orthorhombic W$_2$MoSi$_6$ in Fmmm, +1.5% [001] uniaxial strain, lateral dimensions fixed by DFT-PBEsol → calculated bandgap 0.0 eV
hexagonal zinc telluride in P6$_3$/mmc, P = 1 GPa by DFT-PBEsol → DOS within ~0.2 eV of E$_F$ 0.274 states/eV per atom, mean Fermi speed 5.861 10⁵ m/s
monoclinic MgZn$_7$O$_8$ in Cm, +3% [100] uniaxial strain by DFT-PBEsol → electron effective mass 0.16 m₀
Ba2ZnTeO6 in Fm-3m, +2% biaxial strain in the (001) plane by DFT-PBEsol → atomic volume 14 Å³ per atom
tetragonal BaCaHf$_2$O$_6$ in P4/mmm by DFT-PBE → atomic volume 14 Å³ per atom
orthorhombic InGaS$_2$ in I222 by DFT-PBE (remark: doubtful: it includes the strain energy of another functional's geometry) → formation energy from the elements -0.4 eV/atom
FeCoC2O6 in R-3 by SevenNet-l3i5 (machine-learned potential) → bulk elastic modulus 112 GPa
orthorhombic Li$_3$SbAs$_2$Cl$_2$ in Fmm2, P = 3 GPa by DFT-PBEsol → lattice constant a 7.930 Å, lattice parameter b 10.83 Å, unit cell dimension c 6.852 Å, crystallographic density D$_x$ 4.100 g/cm3, mean nearest-neighbour distance 2.591 Å, average first-shell bond length around the Li site 2.713 Å
monoclinic MgNiO$_2$ in C2/m by DFT-PBE (remark: doubtful) → lowest zone-center optical phonon frequency (negative if imaginary) 167.6 cm-1
monoclinic Si$_5$GeN$_8$ in Pm, -2.4% [010] uniaxial strain by DFT (LDA) → calculated minimum direct energy gap 4.371 eV
cubic indium germanate in Fd$\bar{3}$m by PBE0@PBE → calculated bandgap 3.8 eV [measured: In2Ge2O7 (C2/m): band gap = 4.43 eV]
trigonal MgZnO$_2$ in P3m1, +0.8% [0001] uniaxial strain by DFT-PBE (remark: without LO-TO splitting) → highest optical phonon frequency at Γ 515 cm-1
rock salt silver chloride, lattice fixed to that of AgBr by DFT-PBEsol → calculated bandgap 0.8 eV [measured: unstrained AgCl (Fm-3m): band gap = 3.0 eV]
Ga2AlSb3 in Pm, +2% uniaxial strain along [001] by DFT-PBEsol → strain-induced change in total energy 3.048 meV/atom, applied uniaxial stress (σ > 0 for tension) 1.790 GPa
BaNiO3-type barium titanium sulfide, +1% [1$\bar{1}$00] uniaxial strain, lateral dimensions fixed by DFT-PBE → strain-induced change in total energy 0.422 meV/atom, applied uniaxial stress (σ > 0 for tension) 0.749 GPa
rhombohedral ScCdInO$_4$ in R3m by DFT (LDA) → Debye temperature derived from elastic moduli 357.1 K
trigonal ditantalum nitride in P$\bar{3}$1m by vdW-DF-C09 (remark: doubtful: it includes the strain energy of another functional's geometry) → formation energy from the elements -1.2 eV/atom [measured: formation enthalpy = -270.7 kJ/mol (298.15 K, combustion bomb calorimetry)]
rhombohedral Ag$_5$As in R32 by AM05 → electronic DOS g(E$_F$) 0.262 states/eV per atom
orthorhombic NbW$_6$ in Fmmm, -3% [100] uniaxial strain by RPBE (remark: doubtful: the k-mesh, or the interpolation on it, may be too coarse) → DOS within ~0.2 eV of E$_F$ 0.413 states/eV per atom
cubic Li$_3$Ag in Fm$\bar{3}$m by DFT-PBE → bulk elastic modulus 26 GPa
cubic Ir$_3$Ga in Pm$\bar{3}$m by DFT-r2SCAN (remark: without LO-TO splitting) → highest optical phonon frequency at Γ 192 cm-1
trigonal Hf$_2$TaC$_3$ in P$\bar{3}$m1 by PET-OMAD-S (machine-learned potential) → elastic modulus C$_{44}$ 207.5 GPa, Poisson's ratio (Hill) 0.223, isotropic aggregate V$_P$ 5.995 km/s, v$_t$ (polycrystal) 3.580 km/s, Debye temperature derived from elastic moduli 519.1 K
trigonal Ag$_2$PbAsI in P3m1, (0001)-plane biaxial strain: -0.75% by PBE+D3 → atomic volume 28 Å³ per atom
monoclinic SbFeO$_2$F$_2$ in C2/c, (100) biaxial strain, ε$_∥$ = +2%, ε$_⊥$ = 0 by DFT-PBEsol → total magnetic moment per atom 0.0 μ_B/atom
trigonal InGaSe$_2$ in P3m1, (0001)-plane biaxial strain: +0.75% by GLLB-SC → calculated minimum direct energy gap 0.994 eV
ZnH$_2$O$_2$, sheet by HSE06@PBE → electron affinity χ 1.4 eV
β-PdZn in P4/mmm, +2% [100] uniaxial strain, lateral dimensions fixed by MACE-MPA-0 (machine-learned potential) (remark: without LO-TO splitting) → highest optical phonon frequency at Γ 165 cm-1
stishovite (SiO2) in P42/mnm by HSE06@PBE → calculated bandgap 7.7 eV [measured: optical gap = 8.75 eV (single crystal, 290 K, optical absorption threshold)]
YMn2Si2 in I4/mmm by PET-OMat-S (machine-learned potential) → formation energy from the elements -0.7 eV/atom
tetragonal Pb$_3$S$_2$Se in I4/mmm, +0.5% [001] uniaxial strain by HSE06@PBE → calculated minimum direct energy gap 0.740 eV
cubic SnGe in F$\bar{4}$3m by DFT (LDA) (remark: doubtful: it includes the strain energy of another functional's geometry) → formation energy from the elements 0.0 eV/atom
orthorhombic NbZr$_2$MoB$_8$ in Pmmm by PET-OMat-S (machine-learned potential) → lowest zone-center optical phonon frequency (negative if imaginary) 128.8 cm-1